CsRb3F4 (Pm-3m) was studied in r2SCAN, where its self-trapped hole (STH) binding energy equals 0.87 eV and its position of the hole polaron level relative to the valence band edge equals 4.01 eV.

Within r2SCAN, Be-doped (10^17.18 cm⁻³) GaP alloyed with 26% GaAs and grown at 900 °C with an anion share of 0.15 is found to have a log₁₀ of the hole density in cm⁻³ of 17.15, an acceptor transition level relative to the VBM of 0.0343 eV and a dopant supersaturation of -1.08 eV.

Within r2SCAN, W2Os2Ir (Cmcm) is found to have a computed band-gap energy of 0.0 eV.

Within r2SCAN+rVV10, RaTe (Fm3̄m) is found to have a D_calc of 6.26 g/cm3 and a cohesive energy of the solid of 4.08 eV atom⁻¹.

Within r2SCAN, Ca2Ir3Si (R-3m) is found to have a D_calc of 11.02 g/cm3, a decomposition energy (negative if stable) of 59 meV atom⁻¹, a cohesive energy of the solid of 5.73 eV atom⁻¹ and a Fermi-level density of states of 0.56 per eV per atom.

Within r2SCAN, Ba₂PtAg (Pmmn) is found to have a magnetic moment per atom of 0.0 μB/atom.

Tl on Pb's site in Pb2ScTaO6 (R3) was studied in r2SCAN, against HSE06's band edges, where its donor transition level below the conduction band minimum equals 3.01 eV, its acceptor level position above E_v equals 1.07 eV and its deepest defect transition level, from the nearer of the VBM and CBM equals 1.07 eV.

FeWN₂ (P6₃/mmc) was studied in r2SCAN, where its V/N equals 10 Å³/atom.

Within r2SCAN, AcBO₃ (P2₁/m) is found to have a V/N of 14 Å³/atom.

a (110)-oriented Ba₂PdBi surface (Fm3̄m) was studied in r2SCAN+rVV10, where its surface energy σ equals 0.4 J/m2.

Within r2SCAN, Rb₂KLaF₆ (P2₁/c) is found to have a formation energy from the elements of -3.5 eV atom⁻¹.

Si: the Si(001) surface with 1 N, 2 O and 2 H added, structure 31ceb5 was studied in r2SCAN, where its relative energy (starting structure = 0) equals -4.98 eV.

AgSbP₁₄ (Pnma) was studied in r2SCAN, where its magnetic moment per atom equals 0.0 μB/atom.

Within the study of doping limits (r2SCAN, against HSE06's band edges), chalcopyrite CuAlS₂ (I4̄2d) is found to have a p-type pinning level E_pin − E_VBM of -0.28 eV and an n-type dopability limit below the conduction-band minimum (CBM) of 1.48 eV.

Within PBE, Y₂In (P6₃/mmc) is found to have a formation energy from the elements of -0.4 eV atom⁻¹.

a (210)-oriented Rh₂Si surface (Pnma) was studied in r2SCAN, where its surface energy σ equals 1.9 J/m2.

C in Al36Ga12N48 at +1% strain was studied in HSE (32% exact exchange), where its formation energy ΔE_f from strain-free parent binaries equals 6 meV per cation.

Within r2SCAN+rVV10, a (010)-oriented YHfRh₂ surface (Cmcm) is found to have a WF of 3.5 eV.

Within r2SCAN+rVV10, BaOsO₅ (Cm) is found to have a formation energy from the elements of -1.7 eV atom⁻¹.

a (0001)-oriented CsLi₄Pt₈ surface (P6̄m2) (alt. termination) was studied in PBE, where its surface energy σ equals 0.4 J/m2.

Within r2SCAN, CaPoO₃ (Pnma) is found to have a magnetic moment per atom of 0.0 μB/atom.

Within PBE, a (110)-oriented Ti₂Ta surface (I4/mmm) is found to have a WF of 4.5 eV.

Within r2SCAN, ScRh₄In₄ (R3̄m) is found to have a magnetic moment per atom of 0.0 μB/atom.

Within r2SCAN+rVV10, CsZnCl₃ (P6₃/mmc) is found to have a computed lowest direct bandgap of 5.01 eV.

Within r2SCAN, RuSi₅₃ (F4̄3m) is found to have a computed band-gap energy of 0.6 eV.

Within r2SCAN, lithium-doped SnSe with a dopant concentration of 10^18.64 cm⁻³, grown at 283 °C and anion share 1 (remark: an upper limit) is found to have a log10 of the compensating charge density in cm⁻³ of 12.

PbAlF₅ (P2/c) was studied in an optimally tuned hybrid (PBE-based), where its tuned SR EXX fraction equals 42.3 % and its spread Ω of the Wannier function used in the optimal tuning equals 0.64 Å².

Within r2SCAN, Rh₄As₂P₃Te₃ (R3) is found to have a D_calc of 7.83 g/cm3, a decomposition energy (negative if stable) of 72 meV atom⁻¹, a cohesive energy of the solid of 4.25 eV atom⁻¹ and a Fermi-level density of states of 0.37 per eV per atom.

Within r2SCAN+rVV10, Li₃B₈N₉ (Cm) is found to have a formation energy from the elements of -1.2 eV atom⁻¹.

Within PBEsol, HfO2: monoclinic HfO2 with 1 C and 1 F added, and 3 O removed, in charge state −1, structure a686dc is found to have a relative energy (starting structure = 0) of -0.81 eV.

Within PBE, Lu₂Os (I4/mmm) is found to have a computed band-gap energy of 0.0 eV.

Ru₂B₃ (P6₃/mmc) was studied in r2SCAN, where its V/N equals 9 Å³/atom. Experiment gives it a volume of 9.36 Å³/atom (diffraction).